DFT results

Q: What does GGA-PBEsol give for BaTeO$_4$ [I4$_1$/a, no. 88] (remark: doubtful)?
A: The mean interatomic distance between tellurium and its 4 nearest neighbouring atoms is 1.841 angstrom.

Q: What does r²SCAN give for neutral W on the Cr site in Cr$_2$WP$_3$ [P$\bar{6}$m2, no. 187] (relative to the pure elements, supercell of 24 atoms) (remark: doubtful: it includes the strain energy of another functional's geometry)?
A: The formation enthalpy is 0.29 eV.

Q: What does WC give for the MoW$_2$Ta$_2$ (010) surface [Cm, no. 8] (6.7 Å thick film)?
A: The electron work function is 4.84 eV.

Q: What does GGA-PBE give for the InScNBi (11$\bar{2}$0) surface [P3m1, no. 156] (3.6 Å thick film) (remark: doubtful: the cells may differ in a second way, such as a distortion that only some of them made, so their differences needn't come from the stated change)?
A: The specific surface energy is 0.08 J/m².

Q: What does rSCAN give for ordered In$_{0.5}$Ga$_{0.5}$BiO$_3$ [R3, no. 146]?
A: The m$_h$* (harmonic average over directions) is 2.801 m₀.

Task: estimate the GGA-PBE result for the MoW$_2$Si$_6$ (001) surface [C222, no. 21] (6.6 Å thick film).
Answer: electron work function 4.34 eV

Task: estimate the GGA-PBEsol result for wurtzite-derived MgGeN$_2$.
Answer: atomic volume 11.8 Å^3/atom

Task: estimate the rev-vdW-DF2 result for a sheet of MoPI [P63mc] (4 layers).
Answer: cleavage energy E$_{cl}$ 1.00 J/m²

Task: estimate the GGA-PBE result for the YLaO$_3$ (11$\bar{2}$0) surface [P$\bar{3}$m1, no. 164] (7.6 Å thick film).
Answer: electron affinity (EA) 0.68 eV

Task: estimate the GGA-PBEsol result for the Ga$_3$InAl$_2$Sb$_6$ (10$\bar{1}$0) surface [P31m, no. 157] (13.1 Å thick film).
Answer: electron affinity (EA) 4.03 eV

Task: estimate the PET-OMat-S (machine-learned potential) result for FeMnGe$_4$ [I422, no. 97] (remark: without LO-TO splitting).
Answer: highest Γ-point phonon frequency 301 cm⁻¹

Task: estimate the GGA-PBEsol result for the (11-20) surface of CdZnO2 [P3m1] (6.8 Å film).
Answer: specific surface energy 0.75 J/m²

Task: estimate the RPBE result for Mg4CoNi [C222].
Answer: DOS within ~0.4 eV of E$_F$ 0.710 states/eV per atom, spin polarization near the Fermi level -35.85 % and largest local spin magnetic moment μ$_{spin}$ 0.980 μ_B

Task: estimate the PBE+D3(BJ) result for a sheet of BiSbSeTe2 [R3m] (1 layer) (remark: doubtful).
Answer: electron affinity (EA) 4.31 eV

Q: What does r²SCAN give for a Mg atom occupying a Sb lattice site (site 1 of 2) in a sheet of GeSb$_2$Te$_4$ (1 in every 8 substituted) (remark: doubtful)?
A: The electron work function is 4.93 eV.

Task: estimate the r²SCAN result for neutral Pt on the Fe site (site 3 of 6) in Pt$_2$CoFe$_9$ [P2/m, no. 10] (24-site supercell).
Answer: DOS within ~0.4 eV of E$_F$ 0.641 states/eV per atom, spin polarization near the Fermi level -58.98 %, net spin magnetisation per cell 56.5 μ_B and largest local spin magnetic moment μ$_{spin}$ 3.125 μ_B

Task: estimate the SevenNet-0+D3(BJ) (machine-learned potential) result for a neutral I monovacancy (site 3 of 4) in PbI$_2$ [P6$_3$mc, no. 186] (in the lead-rich limit, using a cell of 36 atoms).
Answer: formation enthalpy 0.34 eV

Task: estimate the r²SCAN result for the (101) surface of Zr2Fe [I4/mcm] (10.4 Å film).
Answer: electron work function 3.77 eV

Q: What does DFT-LDA give for the (001) surface of rock-salt ZrN [Fm-3m] (11.4 Å film)?
A: The DOS within ~0.2 eV of E$_F$ is 0.354 states/eV per atom.

Task: estimate the PBE0 result for a P atom occupying a Te lattice site (site 1 of 2) in ε-GaTe [P$\bar{6}$m2, no. 187] (1 in every 16 substituted).
Answer: calculated energy separation between the highest filled and lowest empty states 0.000 eV

Task: estimate the GGA-PBEsol result for ordered Mg$_{0.25}$Cd$_{0.25}$Hg$_{0.25}$Zn$_{0.25}$S [P3, no. 143].
Answer: electron effective mass 0.13 m₀

Q: What does MEAM (force field) give for the (11-20) surface of alpha-Ti [P63/mmc] (10.3 Å film)?
A: The specific surface energy is 2.35 J/m².
Experiment gives Ti (P63/mmc) a mean surface energy of 1.7 J/m².

Task: estimate the r2SCAN+D3(BJ)-ATM result for TiGeSi [F222, no. 22].
Answer: DOS within ~0.4 eV of E$_F$ 0.345 states/eV per atom

Task: estimate the GGA-PBE result for AlSc$_2$Ga$_3$N$_6$ [P31m, no. 157].
Answer: calculated lowest direct band-gap energy E$_{dir}$ 2.534 eV

Task: estimate the GGA-PBEsol result for neutral Sb on the P site (site 4 of 4) in AlIn$_2$P$_2$Sb [P3m1, no. 156] (36-site supercell).
Answer: average outward breathing displacement of the defect's nearest neighbours 0.195 angstrom and maximum host-atom displacement 0.203 angstrom

Task: estimate the GGA-PBE result for Na$_2$CO$_3$ [P6$_3$/mmc, no. 194].
Answer: calculated bandgap 3.21 eV

Task: estimate the PBE+D3(BJ) result for wurtzite GaP [P63mc].
Answer: calculated bandgap 1.28 eV
When GaP (P63mc) is measured, the band gap is 2.19 eV (nanostructure, film, 10 K, photoluminescence excitation).

Q: What does GGA-PBE give for monoclinic HfO$_2$ [P2$_1$/c, no. 14] (remark: doubtful: it includes the strain energy of another functional's geometry)?
A: The formation energy is -3.62 eV per atom.
In experiments on it, the formation enthalpy is -1144.7 kJ/mol (monoclinic, 298 K).

Task: estimate the GGA-PBEsol result for the Ti$_3$Zn$_2$O$_8$ (0001) surface [R$\bar{3}$m, no. 166] (4.7 Å thick film).
Answer: electron affinity (EA) 3.92 eV

Q: What does PW91 give for the SnRh (001) surface [P2$_1$3, no. 198] (5.1 Å thick film)?
A: The DOS within ~0.2 eV of E$_F$ is 0.532 states/eV per atom.

Task: estimate the rVV10 result for Ga substituting for Ge (site 2 of 2) in ScGe2SbTe5 [P3m1] (1 in 8).
Answer: ΔE$_{sub}$ -0.14 eV

Q: What does PET-MAD-S 1.6 (machine-learned potential) give for ordered Ga$_{0.875}$Al$_{0.125}$Sb$_{0.125}$P$_{0.25}$As$_{0.625}$ [Pm, no. 6]?
A: The formation energy is -0.44 eV per atom.